Calculated properties

Compound; Space group; Case; Functional; Remark; Average volume per atom [Å3/atom]; experiment
ScAlN2; P3m1; +1.2% biaxial strain in the (0001) plane; GGA-PBEsol; -; 12.3; -
PtCuAl2; P2/m; -; EAM (force field); doubtful: it relaxed to a cell whose proportions differ from the given one's by over 8%; 14.3; -
YInScN₃; P3m1; -; GGA-PBEsol; -; 12.6; -
KI; Fm3̄m; -; GGA-PBEsol; -; 42.6; volume 44.09 Å³/atom (diffraction)